Computed values

At the rev-vdW-DF2 level, MnAl<sub>2</sub>O<sub>4</sub> spinel (Fd-3m, cubic) shows a heat of formation of -2.7 eV atom⁻¹. Experimentally, it has a formation enthalpy of -2100 kJ/mol (298 K, thermochemical tables).
At the revPBE level, inverse spinel MgFe<sub>2</sub>O<sub>4</sub> (Imma, orthorhombic) (remark: the same as without the splitting, since it is a metal in revPBE) shows a highest zone-centre mode frequency (LO/TO splitting included) of 592 cm^-1.
According to vdW-DF-cx, In(OH)3 (R-3) has a heat of formation of -1.3 eV atom⁻¹. As measured, In(OH)3 (Im-3) has a formation enthalpy of -895 kJ/mol (298 K).
According to AM05, GdPt<sub>2</sub> intermetallic (Fd-3m, cubic) has a magnetic moment per atom of 2.3 μB/atom. Experiment gives it a net moment of 2.33 μB/atom (roughly, by magnetic measurements).